Computed values

HSE run on Cs2In2TeS3 (C2/c, no. 15) finished: theoretical min. direct gap = 2.93 eV
r²SCAN run on YZr2N3 (P-3m1, no. 164) finished: atomic volume = 12.8 A^3/atom
derived from AMSET without the carriers' screening of phonons (r2SCAN's bands fitted to HSE06's, with spin-orbit coupling), and from the phonons' Boltzmann equation (r2SCAN+rVV10) run on PbGeS2 (P2_1/c, no. 14), temperature: 300 finished: peak n-type ZT at 600 K with the lattice thermal conductivity scaled from 300 K = 0.63
HSE run on ordered ZnSb1.5As0.5 (P4_1, no. 76) finished: theoretical min. direct gap = 0.80 eV
r²SCAN run on CaZrSe2 (R-3m), (0001) surface (remark: perhaps lowered by a distortion) finished: E_surf = 0.82 J/m2
GGA-PBEsol run on Li2Zr7S9 (P3m1, no. 156) finished: net magnetization = 0.00 Bohr magnetons per atom
r2SCAN+rVV10 run on (120) ordered AlSb0.25As0.75 surface (Pmn2_1, no. 31) finished: E_surf = 0.82 J/m2
r2SCAN+D4 run on CdS (P6_3/mmc, no. 194) finished: K_0 = 66 GPa; vs experimental value: CdS (P63mc): bulk modulus = 60.7 GPa